Calculated properties

formula  space group  system  measured  method  remark  result
Cr₄NaF₁₃  I4̄  -  -  PBE+U  -  enthalpy of formation -2.8 eV/atom
SnHfO₄  P2₁2₁2  -  -  DFT-PBEsol  -  enthalpy of formation -2.7 eV/atom
ordered In₀.₅Ga₀.₅S₀.₅Se₀.₅  P6̄m2  at 4 GPa  -  MACE-MPA-0+D3(BJ) (machine-learned potential)  without LO-TO splitting  highest Γ-point phonon frequency 327 cm^-1
B1 lead monoselenide  -  -1% biaxial strain in the (111) plane  unstrained PbSe (Fm-3m): zone-centre TO phonon 5.4 meV (far-infrared reflection)  DFT-PBEsol  without LO-TO splitting  highest Γ-point phonon frequency 60 cm^-1
Sc3MnO6  Cmc21  -  -  PBE+U  -  a 8.444 Å; b 10.35 Å; lattice parameter c 5.198 Å
ordered Al₀.₂₅Ga₀.₇₅Sb  P4̄3m  -1.2% uniaxial strain along [111]  -  DFT-PBE  -  total energy per atom referenced to zero strain 1.183 meV per atom; tension-positive uniaxial stress -1.016 GPa
ordered Sc₀.₅Ga₀.₅N  R3̄m  +0.5% biaxial strain in the (10-10) plane  -  DFT-PBE  -  V/N 11 Å3/atom
VHfO₄  P2₁/c  -  -  SevenNet-l3i5 (machine-learned potential)  -  V/N 12 Å3/atom
MgFeO3  R-3  +4.5% biaxial strain in the (0001) plane  -  DFT-PBE  -  V/N 10 Å3/atom
Ga₃AsSb₂  I4̄m2  +1.5% biaxial strain in the (001) plane  -  DFT (LDA)  doubtful  total energy per atom referenced to zero strain 3.331 meV per atom
LiAgCl2  R-3m  +1.6% uniaxial strain along [1-100]  -  optB88-vdW  -  lowest Γ-point phonon frequency excluding acoustic modes (imaginary reported as negative) 78.26 cm^-1
wurtzite ZnS  P63mc  -  volume 19.81 Å³/atom (diffraction)  CHGNet 0.3.0+D3(BJ) (machine-learned potential)  -  V/N 20 Å3/atom
ordered Mg₀.₅Zn₀.₅O  P3m1  -1% biaxial strain in the (10-10) plane  -  DFT-r2SCAN  -  lowest Γ-point phonon frequency excluding acoustic modes (imaginary reported as negative) 80.19 cm^-1; orientationally averaged electronic relative permittivity εr,∞ 3.723; direction-averaged n(0) 1.930
Ga₃ScO₆  Cm  +3% biaxial strain in the (001) plane  -  DFT (LDA)  -  theoretical minimum direct band gap 2.089 eV
Al₂PCl  R3̄m  -  -  PET-OMat-S (machine-learned potential)  -  lowest Γ-point phonon frequency excluding acoustic modes (imaginary reported as negative) -87.23 cm^-1
GeSc₂Se₂Te₂  P1  -  -  AM05  doubtful: it includes the strain energy of another functional's geometry  E − E(Imm2 ordering) 29.11 meV per atom
SnGaTe₂  P4/mmm  -  -  vdW-DF-cx  -  lowest Γ-point phonon frequency excluding acoustic modes (imaginary reported as negative) 20.77 cm^-1
GePH₆F  -  nanosheet  -  DFT-r2SCAN  doubtful  thickness d from the bottommost to the topmost atom 3.166 Å; a 5.195 Å
AlIn₆As₇  Cm  -  -  MACE-MPA-0 (machine-learned potential)  -  G_Hill 22.01 GPa; E_VRH 58.24 GPa; VRH Poisson's ratio 0.323; Vickers hardness (empirical model) 3.324 GPa; polycrystalline P-wave velocity 4.051 km s⁻¹; transverse acoustic velocity vT in polycrystalline form 2.072 km s⁻¹
TiSe₂ (titanium(IV) selenide)  -  nanosheet, on the lattice of SnSe2  -  DFT-PBEsol  -  theoretical minimum direct band gap 0.236 eV
Al₂Ga₃InP₆  P4̄m2  -  -  DFT-PBEsol  -  directionally averaged hole effective mass (harmonic mean) 0.256 mₑ; G_Hill 46.03 GPa; E_VRH 116.3 GPa; elastic stiffness constant C11 152.7 GPa; elastic stiffness constant C12 32.48 GPa
Mo₃W₂VC₆  P3m1  -  -  DFT-r2SCAN  -  theoretical band gap Eg 0.0 eV
BiCo₂Ho₅  I4/mcm  -  -  DFT-PBE  -  enthalpy of formation -0.4 eV/atom
Ge (germanium)  -  nanosheet  -  DFT-PBE  -  density of states within about 0.2 eV of the Fermi energy 0.144 states/eV per atom; average in-plane Young's modulus of the sheet 50.71 N/m
NiPt₂TiSi₄  Pm  +2.25% uniaxial strain along [010]  -  DFT-PBE  -  distance from platinum to the furthest atom in its first coordination sphere 2.990 Å; mean lateral strain ε_lat -0.777 %
ordered WS₁.₅Se₀.₅  P6̄m2  -  -  PET-MAD-S 1.6 (machine-learned potential)  doubtful: it includes the strain energy of another functional's geometry  E − E(P3m1 ordering) 0.920 meV per atom
ordered Zr₀.₅Ti₀.₅Ge  Amm2  -0.75% uniaxial strain along [100]  -  PET-OMat-S (machine-learned potential)  -  total energy per atom referenced to zero strain 0.369 meV per atom; tension-positive uniaxial stress -0.899 GPa
chalcopyrite silver aluminum diselenide  I4̄2d  -3% biaxial strain in the (100) plane  unstrained AgAlSe2 (I-42d): volume 23.83 Å³/atom (diffraction)  DFT-PBE  -  V/N 25 Å3/atom
TiMoC  P3m1  -  -  optB88-vdW  -  density of states within about 0.2 eV of the Fermi energy 0.636 states/eV per atom; ⟨vF⟩ 2.074 10⁵ m/s
GaCuSSe  Cc  +1.2% biaxial strain in the (100) plane  -  DFT-r2SCAN  -  me* 0.10 mₑ
GaGe2InTe5  P3m1  on the lattice of ScGe2InTe5  -  DFT (LDA)  -  density of states within about 0.2 eV of the Fermi energy 0.332 states/eV per atom
ordered Hf₀.₅Zr₀.₅TaO₄  Pm  -1.5% uniaxial strain along [100]  -  PET-MAD-S 1.6 (machine-learned potential)  -  total energy per atom referenced to zero strain 1.066 meV per atom; tension-positive uniaxial stress -1.973 GPa